* hafnium(IV) telluride, free-standing 2D crystal, in-plane strain: +3%, biaxial: DFT-PBE (remark: doubtful: the gap is so narrow that the bands may be crossed or inverted) calculated band gap 0.07 eV
* YAlS₃ [No. 221], pressurized to 2.5 GPa: DFT-r2SCAN calculated band gap 0.00 eV
* CoTi [No. 221], pressurized to 6 GPa: DFT-PBEsol density of states within about 0.2 eV of the Fermi level 1.348 states/eV per atom
* HgZnS₂ [No. 156]: MACE-MPA-0 (machine-learned potential) lowest optical phonon at the zone centre (negative if imaginary) 46.24 cm⁻¹
* TaGeC₂ [No. 186]: MACE-MPA-0 (machine-learned potential) (remark: doubtful: it relaxed to a cell whose proportions differ from the given one's by over 8%) volume 13.2 Å³ per atom
* In₃AlP₃Sb [No. 38]: DFT-PBE transverse speed of sound in a polycrystal 2.591 km/s, elastic Debye temperature 285.4 K
* VWN₂ [No. 164]: DFT-PBEsol density 11.86 g/cm³, mean distance to the nearest neighbour 2.089 Å, lattice constant a 2.783 Å, lattice constant c 5.487 Å, mean distance from the V site to its 6 nearest neighbours 2.066 Å
* Al₄TeSeS₂ [No. 156]: LAK hole mass (harmonic mean over directions) 0.306 m_e
* InGaNSb [No. 160]: DFT-PBE density of states within about 0.2 eV of the Fermi level 0.214 states/eV per atom
* FeCu [P4/mmm]: EAM (force field) (remark: doubtful: it relaxed to a cell whose proportions differ from the given one's by over 8%) shear modulus (Hill average) 34.26 GPa, Young's modulus (Hill average) 94.12 GPa, elastic constant C11 210.6 GPa, elastic constant C12 54.14 GPa, elastic constant C13 117.9 GPa, elastic constant C33 126.1 GPa
* Pb2HgS3 [P3m1]: MACE-MPA-0 (machine-learned potential) volume 33.0 Å³ per atom
* MgZn₅O₆ [No. 146], +1% isotropic strain within the (0001) plane: DFT-PBEsol strain normal to the (0001) plane -1.060 %
* SrCaZrCrO₆ [No. 47]: DFT (LDA) density of states within about 0.2 eV of the Fermi level 0.342 states/eV per atom, spin polarisation near the Fermi level 100 %, largest spin moment on one atom 1.735 μB
* MnBi₂Se₄, free-standing 2D crystal: LDA+U ionization potential 5.60 eV
* Si₃Sb₄ [No. 227]: DFT-PBEsol energy of formation 0.34 eV per atom
* ScHf₃ [No. 194], +0.8% axial strain in the [0001] direction: DFT-PBE lattice constant a 6.425 Å, lattice constant c 5.086 Å, density 10.60 g/cm³, mean distance to the nearest neighbour 3.147 Å, shortest distance from Sc to its first shell of neighbours 3.150 Å, longest distance from Sc to its first shell of neighbours 3.213 Å
* TaVMoC₃ [No. 156]: MACE-MPA-0 (machine-learned potential) energy of formation -0.31 eV per atom
* GaAlP₂ [No. 156], pressurized to 8 GPa: GFN1-xTB (tight binding) volume 20.0 Å³ per atom
* RhCo₃ [No. 166]: LAK net moment 1.62 μB per atom
* TaNbCN [Pmm2], +2% uniaxial strain along [010]: SCAN density of states within about 0.2 eV of the Fermi level 0.520 states/eV per atom, energy relative to the unstrained cell 10.76 meV/atom, uniaxial stress, positive in tension 14.90 GPa
* YZnGaO₄ [No. 160]: DFT-HSE06 calculated smallest direct gap 4.243 eV
* rock-salt lanthanum monoantimonide: HSEsol calculated band gap 0.00 eV [experimental value: band gap 0 eV (NaCl type, a metal, no gap)]
* CdMgSSe [No. 25]: DFT-r2SCAN shear modulus (Hill average) 17.51 GPa, Young's modulus (Hill average) 47.48 GPa, Poisson's ratio (Hill average) 0.356, longitudinal speed of sound in a polycrystal 4.421 km/s, transverse speed of sound in a polycrystal 2.091 km/s
* LaYV₂O₆ [No. 164], antiferromagnetic order between adjacent (0001) planes: DFT-PBEsol density 5.456 g/cm³, mean distance to the nearest neighbour 2.031 Å
* CdCl2-type cobaltous chloride: rev-vdW-DF2 density 3.604 g/cm³, mean distance to the nearest neighbour 2.415 Å, lattice constant a 3.478 Å, lattice constant c 17.14 Å, mean distance from the Co site to its 6 nearest neighbours 2.415 Å [experimental value: density 3.356 g/cm³ (CdCl2 type), a = 3.544 Å (CdCl2 type)]
* AlBN2 [Amm2], at 1 GPa: rev-vdW-DF2 hole mass (harmonic mean over directions) 1.171 m_e
* ε-tantalum(III) nitride [No. 189]: r2SCAN+SOC volume 11.3 Å³ per atom [experimental value: volume 11.34 Å³/atom (diffraction)]
* SnGe₂N₄ [No. 160], +2.4% (0001) biaxial strain, out-of-plane dimension fixed: DFT-PBE energy relative to the unstrained cell 17.96 meV/atom, mean in-plane stress, positive in tension 10.30 GPa
* LaYLu2O6 [P-3m1]: MACE-MPA-0 (machine-learned potential) lowest optical phonon at the zone centre (negative if imaginary) 56.91 cm⁻¹
* Ta₂NbVO₁₀ [No. 6]: DFT-PBE hole mass (harmonic mean over directions) 3.126 m_e
* MoNbS₄, free-standing 2D crystal: DFT-PBE density of states within about 0.2 eV of the Fermi level 0.489 states/eV per atom
* BaCa2F6 [P-3m1], P3m1 order with 17% unlike pairs: PET-MAD-S 1.6+D3(BJ) (machine-learned potential) energy relative to the P-3m1 order with 33% unlike pairs -3.570 meV/atom